Formula; Space group; System; Method; Remark; Result; expt.
orthorhombic Ti2Nb2RuAl7; Imm2, #44; -; r2SCAN meta-GGA; -; "density 5.080 g/cm³; mean distance to the nearest neighbour 2.720 Å; lattice constant a 3.918 Å; lattice constant b 3.975 Å; lattice constant c 23.99 Å; mean distance from the Ru site to its 12 nearest neighbours 2.740 Å"; -
ZnSiO3; Ibam; -; r2SCAN meta-GGA; doubtful: a label or description may not fit the structure that was computed; density 3.373 g/cm³; ZnSiO3 (ilmenite, R-3): density 5.253 g/cm³ (X-ray density, powder X-ray diffraction)
rhombohedral TiFeO3; R3c, #161; -; r2SCAN meta-GGA; -; "density 4.892 g/cm³; mean distance to the nearest neighbour 1.929 Å; lattice constant a 5.105 Å; lattice constant c 13.69 Å; mean distance from the Fe site to its 6 nearest neighbours 2.092 Å"; density 4.9 g/cm³ (wangdaodeite (LiNbO3 type)), a = 5.124, c = 13.747 Å (LiNbO3-type, hexagonal setting, synchrotron powder XRD)
monoclinic ordered K1.5Rb1.5H2Cl; C2, #5; -; HSE06 hybrid DFT; -; "density 2.155 g/cm³; mean distance to the nearest neighbour 2.965 Å; lattice constant a 7.518 Å; lattice constant b 13.02 Å; lattice constant c 7.515 Å; β of the conventional cell 109.9 °"; -
tetragonal VFeCoGa; P42/mmc, #131; -; r2SCAN meta-GGA; -; "density 8.474 g/cm³; mean distance to the nearest neighbour 2.465 Å"; -
trigonal AgCu3Al6; P3m1, #156; -; r2SCAN meta-GGA; -; "density 4.996 g/cm³; mean distance to the nearest neighbour 2.477 Å; lattice constant a 4.156 Å; lattice constant c 10.23 Å; mean distance from the Ag site to its 11 nearest neighbours 2.722 Å"; -
tetragonal LaLu2Co2B2O3; I4/mmm, #139; -; r2SCAN meta-GGA; -; "density 9.069 g/cm³; mean distance to the nearest neighbour 2.056 Å; lattice constant a 3.496 Å; lattice constant c 20.27 Å; mean distance from the Lu site to its 13 nearest neighbours 2.690 Å"; -
tetragonal Ba7ScBi2O2; I4/mmm, #139; -; r2SCAN meta-GGA; -; "density 5.262 g/cm³; mean distance to the nearest neighbour 3.008 Å; lattice constant a 5.311 Å; lattice constant c 32.58 Å; mean distance from the Sc site to its 12 nearest neighbours 4.213 Å"; -
YSb2; P4/nmm; -; DFT (PBEsol); -; "density 6.911 g/cm³; mean distance to the nearest neighbour 3.082 Å; lattice constant a 4.178 Å; lattice constant c 9.150 Å; mean distance from the Y site to its 9 nearest neighbours 3.181 Å"; -
monoclinic VBr3; C2/m, #12; spins alternating (100) planes; r2SCAN+D3(BJ); -; density 4.378 g/cm³; VBr3 (R-3): density 4.2 g/cm³ (293 K, pyknometry)
tetragonal ScPdSb2; P4/nmm, #129; -; DFT (PBEsol); -; "density 7.874 g/cm³; mean distance to the nearest neighbour 2.874 Å; lattice constant a 4.289 Å; lattice constant c 9.052 Å; mean distance from the Sc site to its 12 nearest neighbours 3.110 Å"; -
trigonal ordered Hf0.5Zr0.5SiC2; P3m1, #156; -; r2SCAN meta-GGA; -; "density 5.873 g/cm³; mean distance to the nearest neighbour 1.977 Å; lattice constant a 3.327 Å; lattice constant c 11.03 Å; mean distance from the Zr site to its 4 nearest neighbours 2.136 Å"; -
triclinic C14H14Cl2ZnN2O; P-1, #2; -; HSE06+D3; -; "density 1.633 g/cm³; mean distance to the nearest neighbour 1.233 Å; lattice constant a 7.872 Å; lattice constant b 9.090 Å; lattice constant c 10.38 Å; mean distance from the Zn site to its 5 nearest neighbours 2.285 Å"; a = 7.981, b = 16.462, c = 19.508 Å (single crystal, 293 K, single-crystal X-ray diffraction, on the paper's own axes)
WMo2Pt2; I4mm; -; r2SCAN meta-GGA; -; "density 16.29 g/cm³; mean distance to the nearest neighbour 2.704 Å; lattice constant a 3.276 Å; lattice constant c 14.55 Å; mean distance from the Pt site to its 14 nearest neighbours 2.904 Å"; -
orthorhombic PbCu2GeO4; I222, #23; -; r2SCAN meta-GGA; -; "density 7.487 g/cm³; mean distance to the nearest neighbour 1.937 Å; lattice constant a 5.435 Å; lattice constant b 5.469 Å; lattice constant c 7.029 Å; mean distance from the Cu site to its 4 nearest neighbours 2.145 Å"; -
rhombohedral Mg3HgZn3S7; R3m, #160; -; HSE06 hybrid DFT; -; "density 3.758 g/cm³; mean distance to the nearest neighbour 2.397 Å; lattice constant a 3.952 Å; lattice constant c 68.03 Å; mean distance from the Mg site to its 4 nearest neighbours 2.431 Å"; -
orthorhombic ordered Zn0.5Cd0.5H2F4; F222, #22; -; HSE06 hybrid DFT; -; "density 4.110 g/cm³; mean distance to the nearest neighbour 1.291 Å; lattice constant a 5.456 Å; lattice constant b 9.615 Å; lattice constant c 10.28 Å; mean distance from the Zn site to its 8 nearest neighbours 2.198 Å"; -
orthorhombic Rb2PbSb2; Ibam, #72; -; HSE06 hybrid DFT; -; "density 4.528 g/cm³; mean distance to the nearest neighbour 3.262 Å; lattice constant a 7.874 Å; lattice constant b 15.02 Å; lattice constant c 7.711 Å; mean distance from the Pb site to its 4 nearest neighbours 2.919 Å"; -
trigonal AlBNSb; P3m1, #156; -; r2SCAN+rVV10; -; "density 5.123 g/cm³; mean distance to the nearest neighbour 1.959 Å; lattice constant a 3.129 Å; lattice constant c 19.91 Å; mean distance from the Sb site to its first shell of neighbours 2.267 Å"; -
ZrP; P63/mmc; -; DFT (PBEsol); -; "density 5.469 g/cm³; mean distance to the nearest neighbour 2.652 Å; lattice constant a 3.637 Å; lattice constant c 6.477 Å; mean distance from the Zr site to its 8 nearest neighbours 2.798 Å"; ZrP (phase not stated): density 5.498 g/cm³ (X-ray)
NbW2Te6; Cm; -; r2SCAN+rVV10; -; "density 8.706 g/cm³; mean distance to the nearest neighbour 2.733 Å; lattice constant a 13.98 Å; lattice constant b 3.605 Å; lattice constant c 10.85 Å; β of the conventional cell 121.2 °"; -
monoclinic BiSbS3; C2/m, #12; -; DFT (PBEsol); -; "density 5.929 g/cm³; mean distance to the nearest neighbour 2.511 Å; lattice constant a 15.94 Å; lattice constant b 3.732 Å; lattice constant c 8.255 Å; β of the conventional cell 103.1 °"; -
monoclinic ScAuV2O7; C2, #5; -; HSE06 hybrid DFT; -; "density 4.948 g/cm³; mean distance to the nearest neighbour 1.768 Å; lattice constant a 7.286 Å; lattice constant b 8.420 Å; lattice constant c 5.168 Å; β of the conventional cell 105.2 °"; -
tetragonal MnCu3Zn4; P4/mmm, #123; -; DFT (PBEsol); -; "density 8.463 g/cm³; mean distance to the nearest neighbour 2.556 Å; lattice constant a 2.699 Å; lattice constant c 13.65 Å; mean distance from the Cu site to its 12 nearest neighbours 2.601 Å"; -